{"formula": "ordered PbHf0.5Ti0.5O3", "sg": "Pmm2", "case": "neutral V_O defect (next to 1 Hf and 1 Ti), 40-atom cell, from the pure elements", "xc": "SevenNet-0 (machine-learned potential)", "defect formation energy [eV]": 5.1}
{"formula": "diarsenic triselenide", "sg": "C2/m", "case": "atomically thin sheet, 1 layer", "xc": "GGA-PBE", "ionization potential [eV]": 5.1}
{"formula": "OI-hafnium(IV) oxide(001) surface", "case": "10.1 Å film", "xc": "GGA-PBEsol", "ionization potential [eV]": 7.2}
{"formula": "epsilon-indium(II) selenide", "case": "atomically thin sheet, 1 layer", "xc": "PET-OMat-S+D3(BJ) (machine-learned potential)", "formation enthalpy [eV/atom]": -0.4}
{"formula": "wurtzite cadmium(II) telluride", "sg": "P6_3mc", "xc": "PET-OMAD-S (machine-learned potential)", "mean atomic volume [Å³ per atom]": 34, "measured": "CdTe (F-43m): volume 34.01 Å³/atom (diffraction)"}
{"formula": "fcc iridium", "sg": "Fm-3m", "case": "neutral V_Ir defect, 36-atom cell, from the pure elements", "xc": "PET-MAD-S 1.6 (machine-learned potential)", "defect formation energy [eV]": 1.6, "measured": "Ir (Fm-3m): vacancy formation energy 1.97 eV"}
{"formula": "chalcopyrite copper aluminium ditelluride", "xc": "HSE", "calculated bandgap [eV]": 2.1, "measured": "band gap 2.06 eV"}
{"formula": "Sr2PdO3(010) surface", "sg": "Immm", "case": "7.9 Å film", "xc": "CHGNet 0.3.0 (machine-learned potential)", "surface energy σ [J/m2]": 0.6}
{"formula": "1T-Li2MnO2(0001) surface", "case": "20.9 Å film", "xc": "GGA-PBEsol", "average nearest-neighbor distance [Å]": 1.996, "distance between the top and bottom atomic planes of the slab [Å]": 19.54, "min. internuclear distance [Å]": 1.934}
{"formula": "Ge2BiSbS5", "sg": "Cm", "xc": "GGA-PBEsol", "remark": "doubtful: the cell and its end members may not have kept one structure", "enthalpy of mixing ΔH_mix from the Cm end members Ge2Sb2S5 and Ge2Bi2S5 [meV/atom]": 1.797}
{"formula": "MnP-type nickel monosilicide(100) surface", "sg": "Pnma", "case": "10.2 Å film", "xc": "GGA-PBEsol", "average nearest-neighbor distance [Å]": 2.263, "distance between the top and bottom atomic planes of the slab [Å]": 9.266, "min. internuclear distance [Å]": 2.224}
{"formula": "germanium triphosphide", "sg": "R-3m", "xc": "GGA-PBE", "DOS within ~0.2 eV of E_F [states/eV per atom]": 0.215}
{"formula": "wurtzite zinc telluride", "case": "Cl_Te defect, 1 in 18", "xc": "MACE-MPA-0+D3(BJ) (machine-learned potential)", "ΔE_sub [eV]": -0.7}
{"formula": "Y2C electride", "sg": "R-3m", "case": "(11-20) surface, 10.7 Å film", "xc": "r²SCAN", "surface energy σ [J/m2]": 1.4}
{"formula": "Ge2SbAlTe5", "sg": "P3m1", "xc": "rev-vdW-DF2", "calculated gap between the highest occupied and lowest unoccupied levels [eV]": 0.000}
{"formula": "ordered Al0.5Ga1.5NP", "sg": "P3m1", "xc": "r2SCAN+D3(BJ)-ATM", "remark": "doubtful: the cell and its end members may not have kept one structure", "enthalpy of mixing ΔH_mix from the P3m1 end members Al2NP and Ga2NP [meV/atom]": 31.08}